Calculations on orthorhombic Ga6As5Sb (Pmm2) with PBEsol yield a ΔE_f of -0.27 eV per atom. With r2SCAN, we obtain for NaYF4 (P4/mmm) a ΔE_f of -4.02 eV per atom. Experiment gives NaYF4 (alloy, P-6) a formation enthalpy of -2311 kJ/mol (298 K, oxide melt solution calorimetry). With PBEsol, we obtain for tetragonal Ge3SnSeTe3 (P4/mmm) a ΔE_f of -0.12 eV per atom. Calculations on monoclinic AlIn3P3Sb (Pm) with PET-OMat-S (machine-learned potential) yield a ΔE_f of -0.24 eV per atom. Calculations on orthorhombic W2VSi6 (C222) with LDA (remark: doubtful: it includes the strain energy of another functional's geometry) yield a ΔE_f of -0.45 eV per atom. Calculations on monoclinic ZrWO4 (Pc) with r2SCAN yield a ΔE_f of -2.70 eV per atom. Calculations on cubic CaLaAuGa (F-43m) with PBEsol yield a ΔE_f of -0.64 eV per atom. With LDA, we obtain for PtCd3 (C2/m) (remark: doubtful: it includes the strain energy of another functional's geometry) a ΔE_f of -0.14 eV per atom.